Task: estimate the HSE06 result for Sn2Ge2SeSTe2 (space group Pm, #6) (1 + 1 superlattice).
Answer: formation energy from the elements -0.20 eV per atom

Q: What does vdW-DF-cx give for SrCaIr2O6 (space group C2/m, #12) (2 + 2 superlattice) (remark: doubtful: it includes the strain energy of another functional's geometry)?
A: The formation energy from the elements is -1.95 eV per atom.

Q: What does LDA give for TaNbS4 (space group R3m) (2 + 2 superlattice)?
A: The formation energy from the elements is -1.23 eV per atom.

Q: What does r2SCAN-L give for CrMoP2 (space group P-3m1, #164) (3 + 3 superlattice)?
A: The formation energy from the elements is -0.50 eV per atom.

Q: What does PET-MAD-S 1.6+D3(BJ) (machine-learned potential) give for AcHFI (space group R3m, #160)?
A: The formation energy from the elements is -2.40 eV per atom.

Q: What does WC give for Nb2Te2S (space group C2/m, #12) (remark: doubtful: it includes the strain energy of another functional's geometry)?
A: The formation energy from the elements is -0.73 eV per atom.

Task: estimate the r²SCAN result for CuInSeS (space group Pmm2, #25) (3 + 3 superlattice).
Answer: formation energy from the elements -0.60 eV per atom

Task: estimate the mBEEF result for Pd4NiCu3 (space group P4/mmm) (remark: doubtful: it includes the strain energy of another functional's geometry).
Answer: formation energy from the elements -0.09 eV per atom

Task: estimate the r²SCAN result for a sheet of Ga2TeSe (remark: doubtful: it includes the strain energy of another functional's geometry).
Answer: formation energy from the elements -0.52 eV per atom

Task: estimate the r²SCAN result for Ti4NiPt (space group P4/mmm) (1 + 1 superlattice).
Answer: formation energy from the elements -0.52 eV per atom

Task: estimate the GGA-PBEsol result for Hf2Zr2CuZnGa2 (space group R-3m, #166) (2 + 2 superlattice).
Answer: formation energy from the elements -0.34 eV per atom

Q: What does HSE06 give for Ti4Cu3Ni3 (space group Cmmm) (1 + 1 superlattice)?
A: The formation energy from the elements is -0.24 eV per atom.

Task: estimate the GGA-PBEsol result for KNaCu2TeSe (space group P-3m1) (2 + 2 superlattice).
Answer: formation energy from the elements -0.55 eV per atom

When CoSi (P213) is measured, the formation enthalpy is -100 kJ/mol (298 K).
Task: estimate the GGA-PBEsol result for CoSi (cobalt monosilicide) (space group Pnma, #62).
Answer: formation energy from the elements -0.62 eV per atom

Task: estimate the LDA result for V2Fe (space group I4/mmm, #139).
Answer: formation energy from the elements -0.21 eV per atom

Q: What does MS2 give for Cu2SnSb (space group P-6m2) (remark: doubtful: it includes the strain energy of another functional's geometry)?
A: The formation energy from the elements is -0.06 eV per atom.

Task: estimate the GGA-PBEsol result for Mo2Ni3Pt3 (space group R-3m, #166) (2 + 2 superlattice).
Answer: formation energy from the elements -0.02 eV per atom

Task: estimate the RPA@r2SCAN result for α-silver gallium oxide (space group R-3m, #166).
Answer: formation energy from the elements -1.43 eV per atom

Task: estimate the LDA result for Ba2LiCuAs2 (space group C2/m, #12) (1 + 1 superlattice) (remark: doubtful: it includes the strain energy of another functional's geometry).
Answer: formation energy from the elements -0.76 eV per atom

Q: What does GGA-PBEsol give for V2IrRh (space group Cmmm, #65) (1 + 1 superlattice)?
A: The formation energy from the elements is -0.47 eV per atom.

Q: What does SevenNet-0+D3(BJ) (machine-learned potential) give for CaMgSn2O6 (space group Amm2) (1 + 1 superlattice)?
A: The formation energy from the elements is -2.25 eV per atom.

Q: What does r²SCAN give for GeSiC (space group I-4m2, #119)?
A: The formation energy from the elements is 0.32 eV per atom.

Q: What does PET-OMat-S (machine-learned potential) give for BaMg2Sb2 (space group I4/mmm)?
A: The formation energy from the elements is -0.72 eV per atom.

Q: What does LDA give for tetragonal yttrium niobate (space group I4_1/a, #88) (remark: doubtful: it includes the strain energy of another functional's geometry)?
A: The formation energy from the elements is -3.63 eV per atom.

Q: What does LDA give for GeZrO3 (space group R3m, #160) (remark: doubtful: it includes the strain energy of another functional's geometry)?
A: The formation energy from the elements is -2.75 eV per atom.

Task: estimate the r²SCAN result for Ti3MoCu2 (space group P4/mmm).
Answer: formation energy from the elements -0.09 eV per atom

Task: estimate the LDA result for RbK2Cu3P2 (space group R-3m, #166) (remark: doubtful: it includes the strain energy of another functional's geometry).
Answer: formation energy from the elements -0.30 eV per atom

Q: What does rev-vdW-DF2 give for TiPt2Se6 (space group R-3)?
A: The formation energy from the elements is -0.56 eV per atom.

In the lab, Fe3Al (Fm-3m) shows a formation enthalpy of -78 kJ/mol (assessed experimental data).
Task: estimate the RPA@PBEsol result for Fe3Al (space group Fm-3m) (remark: doubtful: it includes the strain energy of another functional's geometry).
Answer: formation energy from the elements -0.15 eV per atom

Task: estimate the GGA-PBEsol result for LaPtGe2 (space group Cmcm).
Answer: formation energy from the elements -0.98 eV per atom

Task: estimate the r²SCAN result for KNaCd2Bi2 (space group P-3m1, #164).
Answer: formation energy from the elements -0.38 eV per atom

Task: estimate the r²SCAN result for Sr3Ca3Sn2O (space group P3m1, #156) (1 + 1 superlattice).
Answer: formation energy from the elements -1.13 eV per atom